Within DFT-HSE06, HgAsP (Pbcm) (2/2 SL) (remark: doubtful: it includes the strain energy of another functional's geometry) is found to have an enthalpy of formation of 0.07 eV/atom.

Within SevenNet-0 (machine-learned potential), Li2Lu2Pd2SiGe (R3m) (1 + 1 superlattice) is found to have a Voigt–Reuss–Hill shear modulus of 10.63 GPa, an E_Hill of 30.66 GPa, a Poisson's ratio ν_H in the Hill approximation of 0.442, a longitudinal sound speed in the polycrystalline material of 3.449 km s⁻¹, a transverse elastic wave velocity in the polycrystal of 1.115 km s⁻¹ and a θ_D^el of 148.6 K.

Within vdW-DF, HfSb2 (P4/nmm) is found to have a mean atomic volume of 26.0 A^3/atom. In the lab, HfSb2 (Pnnm) shows a volume of 24.00 Å³/atom (diffraction).

UCo2Ni2Sn (Imm2) (1/1 SL) was studied in DFT (LDA), where its electronic DOS in a window of about ±0.4 eV centered on the Fermi energy equals 1.450 states/eV per atom.

MgZnC (P4/mmm) (2/2 SL) was studied in DFT-PBEsol, where its bulk modulus K equals 119 GPa.

ZrMnZn3Cu (R3m) was studied in PBEsol+DMFT, where its theoretical electronic band gap equals 0.00 eV.

Within PET-OMat-S (machine-learned potential), Ag2AlGaS4 (P3m1) (1/1 SL) is found to have a mean atomic volume of 19.1 A^3/atom.

β-MoGe2 (I4/mmm) was studied in DFT-r2SCAN, where its electronic DOS in a window of about ±0.4 eV centered on the Fermi energy equals 0.202 states/eV per atom.

Ag2ScAlO4 (P2/m) (3/3 SL) was studied in DFT (LDA), where its orientationally averaged effective hole mass (harmonic average) equals 1.468 m0.

Within DFT-r2SCAN, Zr2B (R-3m) is found to have an a-axis lattice constant of 3.205 Å, a c of 34.46 Å, a mass density of 6.282 g/cc, a nearest-neighbor distance averaged over all atoms of 2.505 Å and a mean bond length at the Zr site for 6-fold coordination of 2.850 Å.

Within DFT-r2SCAN, Ta2RhAuCo2Cd2 (P-4m2) (1/1 SL) is found to have an electronic DOS in a window of about ±0.4 eV centered on the Fermi energy of 0.552 states/eV per atom, a spin polarisation near the Fermi level of 15.20 % and a maximum site-projected spin moment of 1.654 μ_B.

Within MS0, Zn4TeSSe2 (I-4) (1 + 1 superlattice) (remark: doubtful: it includes the strain energy of another functional's geometry) is found to have an enthalpy of formation of -0.64 eV/atom.

YScC3N6 (P2_1/m) (2/2 SL) was studied in DFT-r2SCAN, where its mean atomic volume equals 11.9 A^3/atom.

Within PET-OMat-S (machine-learned potential), Y6PdPtZn4 (Pmmm) (2/2 SL) is found to have an enthalpy of formation of -0.62 eV/atom.

Within PET-MAD-S 1.6+D3(BJ) (machine-learned potential), PNBrCl (Cm) (1/1 SL) is found to have an enthalpy of formation of -0.67 eV/atom.

Within DFT-PBEsol, VIr2Si3 (R3m) is found to have an enthalpy of formation of -0.60 eV/atom.

BaCa2Zn2In2 (R-3m) was studied in DFT-PBEsol, where its enthalpy of formation equals -0.33 eV/atom.

Within DFT-PBEsol, MoNi (Pmma) is found to have an electronic DOS in a window of about ±0.4 eV centered on the Fermi energy of 0.855 states/eV per atom and a highest zone-center phonon frequency of the computed cell of 258.5 cm⁻¹.

Within r²SCAN+D3(BJ), 4Hb-TaS2 is found to have an a-axis lattice constant of 3.341 Å, a c of 23.81 Å, a mass density of 7.072 g/cc, a nearest-neighbor distance averaged over all atoms of 2.464 Å and a mean bond length at the Ta site for 6-fold coordination of 2.464 Å. Experiment gives it a = 3.332, c = 23.62 Å (4Hb). Experiment gives TaS2 (hexagonal, P63/mmc) a density of 6.86 g/cm³.

Within vdW-DF3-opt2, AuAlSn (P4_2/mmc) (1/1 SL) is found to have an electronic DOS in a window of about ±0.4 eV centered on the Fermi energy of 0.305 states/eV per atom.

CsKAgF5 (Pmmm) (1/1 SL) was studied in DFT-PBEsol, where its electronic DOS in a window of about ±0.4 eV centered on the Fermi energy equals 0.434 states/eV per atom.

Within MACE-MPA-0 (machine-learned potential), YSn (Cmcm) is found to have a mean atomic volume of 27.7 A^3/atom.

MnVFeSi (F-43m) (1 + 1 superlattice) was studied in PBEsol+SOC (remark: not the ground state), where its total magnetic moment per atom equals 0.80 μB per atom.

Within vdW-DF3-opt1, SrGeN (P4/nmm) is found to have an electronic DOS in a window of about ±0.4 eV centered on the Fermi energy of 0.196 states/eV per atom.